{"formula": "tetragonal Cu2ZnSiTe4", "sg": "I-4, No. 82", "xc": "r2SCANh", "volume [Å³ per atom]": 27}
{"formula": "monoclinic Hg3O2Cl2", "sg": "P2_1/c, No. 14", "xc": "r2SCAN+rVV10", "shear elastic modulus [GPa]": 15, "E-modulus [GPa]": 42}
{"formula": "infinite-layer CaCuO2", "xc": "DFT-r2SCAN", "maximum on-site magnetic moment [μ_B]": 0.47, "saturation magnetisation μ_0M_s [T]": 0.00, "ferromagnetic stabilization energy relative to the lowest competing magnetic order [meV per magnetic atom]": -39, "experiment": "ordered moment 0.51 μB (for Cu)"}
{"formula": "tetragonal Co5Pt4H", "sg": "I-4m2, No. 119", "case": "double counting: fixed, kelvin: 600", "xc": "PBEsol+DMFT at 600 K with a fixed double counting", "magnetic-ion share of the DMFT DOS at the gap edge where that share is smaller (0 if gapless or if a wide band sets the gap) [%]": 0.0, "DMFT lasting moment m averaged over the Co sites [μ_B]": 1.2}
{"formula": "tetragonal BaAg2GeS4", "sg": "I-42m, No. 121", "xc": "DFT-HSE06", "net magnetic moment μ [μB/atom]": 0.0}
{"formula": "monoclinic HfTiMn4Rh6", "sg": "C2/m, No. 12", "case": "transition: Curie", "xc": "DFT-PBE", "magnetic energy difference E_disordered − E_ordered [meV per spin]": 45, "proportion of spin magnitude preserved under magnetic disorder [%]": 100, "pressure change on spin disordering [GPa]": -0.2}
{"formula": "triclinic Pb2CuReO6", "sg": "P-1, No. 2", "xc": "DFT-r2SCAN", "E_f [eV per atom]": -1.4}
{"formula": "hexagonal CsHgBr3", "sg": "P6_3/mmc, No. 194", "xc": "DFT-r2SCAN", "density [g/cm3]": 5.28, "energy above the convex hull of competing phases [meV atom⁻¹]": 24, "cohesive energy per atom [eV per atom]": 2.20}
{"formula": "Ba2Rh4As3P", "sg": "P4mm", "xc": "DFT-r2SCAN", "calculated energy gap [eV]": 0.0}
{"formula": "double half-Heusler Ti2FeNiSb2", "xc": "DFT-r2SCAN", "volume [Å³ per atom]": 17}
{"formula": "tetragonal YOF", "sg": "I-4m2, No. 119", "xc": "DFT-r2SCAN", "E_f [eV per atom]": -3.9, "experiment": "YOF (R-3m): formation enthalpy -1235 kJ/mol (powder, 298 K, oxide melt drop solution calorimetry)"}
{"formula": "orthorhombic HfCuAl", "sg": "Cmcm, No. 63", "xc": "DFT-r2SCAN", "maximum on-site magnetic moment [μ_B]": 0.48, "saturation magnetisation μ_0M_s [T]": 0.22, "magnitude of the spin polarization at the Fermi level [%]": 5, "ferromagnetic stabilization energy relative to the lowest competing magnetic order [meV per magnetic atom]": 2}
{"formula": "NiGeTe", "sg": "Pc", "case": "no spin", "xc": "DFT-r2SCAN", "density [g/cm3]": 7.67, "cohesive energy per atom [eV per atom]": 3.75, "N(EF) [per eV per atom]": 0.263}
{"formula": "rhombohedral Ba2PtO2", "sg": "R-3m, No. 166", "xc": "DFT-HSE06", "calculated smallest direct gap [eV]": 2.77, "density [g/cm3]": 6.94, "energy above the convex hull of competing phases [meV atom⁻¹]": 45}
{"formula": "orthorhombic FeRhSi", "sg": "Pnma, No. 62", "xc": "DFT-r2SCAN", "maximum on-site magnetic moment [μ_B]": 2.98, "saturation magnetisation μ_0M_s [T]": 0.00, "magnitude of the spin polarization at the Fermi level [%]": 0.0, "ferromagnetic stabilization energy relative to the lowest competing magnetic order [meV per magnetic atom]": -1}
{"formula": "hexagonal LiNbS2", "sg": "P6_3/mmc, No. 194", "xc": "HSE06+D3", "calculated energy gap [eV]": 1.1}
{"formula": "Fe3VO6", "sg": "R3", "case": "start: r²SCAN", "xc": "DFT (r2SCAN)", "energy gap Eg of the r²SCAN calculation used as input to G₀W₀ [eV]": 0.32}
{"formula": "orthorhombic Cd(OH)2", "sg": "Pmn2_1, No. 31", "xc": "DFT-HSE06", "calculated smallest direct gap [eV]": 3.51}
{"formula": "rhombohedral V9As", "sg": "R-3m, No. 166", "xc": "DFT-PBEsol", "E_f [eV per atom]": -0.1}
{"formula": "cubic Pt3Al3Sn4", "sg": "Im-3m, No. 229", "xc": "DFT-PBE", "density [g/cm3]": 9.25, "energy above the convex hull of competing phases [meV atom⁻¹]": 242, "cohesive energy per atom [eV per atom]": 4.35, "N(EF) [per eV per atom]": 0.35}
{"formula": "tetragonal KAlO2", "sg": "I-42d, No. 122", "xc": "DFT-r2SCAN", "r2SCAN electronic dielectric constant": 2.58}
{"formula": "orthorhombic CsMnFeTe3", "sg": "C222_1, No. 20", "xc": "r2SCAN+rVV10", "density [g/cm3]": 5.08, "energy above the convex hull of competing phases [meV atom⁻¹]": 27, "cohesive energy per atom [eV per atom]": 3.42}
{"formula": "monoclinic LiCuMnS2", "sg": "P2/m, No. 10", "xc": "a test of r2SCAN's magnetic order (no splitting calculated)", "mean altermagnetic spin-splitting energy calculated with the HSE06 hybrid functional [eV]": 0.000}
{"formula": "monoclinic Ba3Fe2O7", "sg": "P2_1/m, No. 11", "xc": "r2SCAN+U", "E_f [eV per atom]": -2.3}
{"formula": "orthorhombic TlLaHf2S6", "sg": "Pmc2_1, No. 26", "xc": "DFT-r2SCAN", "net magnetic moment μ [μB/atom]": 0.0}
{"formula": "LiBa5Nb4O15", "sg": "R-3m", "xc": "DFT-r2SCAN", "remark": "the magnetic order is undecided", "net magnetic moment μ [μB/atom]": 0.0}
{"formula": "cubic MgAu2Al", "sg": "Fm-3m, No. 225", "xc": "DFT-PBE", "volume [Å³ per atom]": 17}
{"formula": "orthorhombic KNaTe", "sg": "Pnma, No. 62", "xc": "DFT-HSE06", "calculated energy gap [eV]": 2.9}
{"formula": "orthorhombic Na2PtGe", "sg": "Cmcm, No. 63", "xc": "DFT-r2SCAN", "volume [Å³ per atom]": 22}
{"formula": "Sc2Rh5AlB2", "sg": "P4/mbm", "xc": "DFT-r2SCAN", "E_f [eV per atom]": -1.0}
{"formula": "tetragonal K2MnPF", "sg": "P4/nmm, No. 129", "xc": "DFT-r2SCAN", "net magnetic moment μ [μB/atom]": 0.0}
{"formula": "cryolite-type Na3MnF6", "xc": "DFT-PBEsol", "W (frontier d-orbital bandwidth) [eV]": 1.31, "largest hopping integral in the frontier d bands [eV]": 0.020, "variation in orbital energy among the frontier d orbitals [eV]": 1.23}